| crystal | symmetry | system | theory | remark | theoretical band-gap energy [eV] | observed |
|---|---|---|---|---|---|---|
| Al4B4Sb5As3 | P3m1 | - | HSE06 | - | 0.0 | - |
| VNb3C2 | P3m1, no. 156 | - | HSE06+D3(BJ) | - | 0.0 | - |
| Re2BiCsO8 | P-3m1, no. 164 | +3% biaxial strain in the (0001) plane | r2SCAN | - | 0.0 | - |
| VHfO4 | P-42_1m, no. 113 | spins ferromagnetic | PBE | - | 0.0 | - |
| SnWS4 | Imma, no. 74 | - | LAK | - | 0.0 | - |
| hafnium germanate (HfGeO4) | P-4m2, no. 115 | - | B3LYP | - | 2.7 | - |
| MgSn3O4 | P4mm, no. 99 | - | HSE06 | - | 1.9 | - |
| CoHfSi | F-43m, no. 216 | - | r2SCAN | - | 0.0 | - |
| calcium fluoride (CaF2) | Fm-3m, no. 225 | -1% biaxial strain in the (001) plane | PBE | - | 7.5 | unstrained CaF2 (Fm-3m): band gap = 12.5 eV |
| nantokite (cuprous chloride) | - | - | PBE | - | 0.5 | band gap = 3.4 eV (zincblende) |
| rock-salt germanium monoselenide | - | at 1.5 GPa | PW91 | - | 0.0 | GeSe (Pnma) at ambient pressure: band gap = 1.0 eV (single crystal, optical absorption) |
| antifluorite lithium selenide | Fm-3m, no. 225 | - | HSE06@PBE | - | 3.8 | - |
| MoSSe | P-6m2, no. 187 | - | GW (G₀W₀@LDA) | doubtful | 0.7 | MoSSe (Janus 1H monolayer, P3m1): optical gap = 1.75 eV (monolayer, 77 K, photoluminescence) |
| 2H-CuGaO2 | P63/mmc | -0.5% biaxial strain in the (0001) plane | WC | - | 0.9 | unstrained CuGaO2 (delafossite): optical gap = 3.6 eV (direct absorption edge) |
| NiCoFe2 | Pmmm, no. 47 | +2% biaxial strain in the (001) plane | PBE | - | 0.0 | - |
| GeSi7 | R3 | +1.6% biaxial strain in the (0001) plane | optB88-vdW | - | 0.0 | - |
| scandium aluminate (ScAlO3) | R32, no. 155 | - | LDA | - | 4.2 | - |
| titanium orthosilicate (TiSiO4) | I-4, no. 82 | - | GW (G₀W₀@LDA) | - | 7.3 | - |
| silicon dioxide (SiO2) | C2/c, no. 15 | +1.6% uniaxial strain along [001] | HSE06@PBE | - | 7.4 | unstrained SiO2 (phase not stated): band gap = 9.0 eV (indirect) |
| Na2CaNI | P4/mmm | -1.5% uniaxial strain along [100] | mBJ | - | 1.4 | - |
| tungsten digermanide (WGe2) | I4/mmm, no. 139 | at 4.5 GPa | PW91 | - | 0.0 | - |
| chalcopyrite beryllium silicon nitride | I-42d, no. 122 | +1.6% uniaxial strain along [001], other dimensions held | HSE06@PBE | - | 4.9 | - |
| Ti2Ta2NbCo5 | P4/mmm | -1.5% biaxial strain in the (110) plane | WC | - | 0.0 | - |
| Pb6SSe5 | Cm, no. 8 | - | PBE0 | - | 2.4 | - |